Calculated properties

Within DFT (r2SCAN), stannite Cu2ZnSnS4 is found to have a lattice parameter along the a axis of 5.404 Å and a length of lattice vector c of 10.85 Å. In experiments on it, a = 5.434, c = 10.856 Å (single crystal, single-crystal diffraction).
Within v2-sregTM, a neutral selenium vacancy (site 4 of 4) in W2MoVSe8 in Pmm2 (simulation box of 24 atoms) is found to have a spin polarization near EF of 9.04 %, a total spin magnetic moment of the cell of 1.8 μ_B and a max. atomic spin moment ms of 0.792 μ_B.
Zr substituting for V in TaV2C2 in R-3m (1 in 14) was studied in DFT (PBEsol), where its density of states within about 0.4 eV of the Fermi energy equals 0.519 states/eV per atom.
Within HISS+SOC, MgHgAs in P-1 is found to have a computed band gap Eg of 0.0 eV.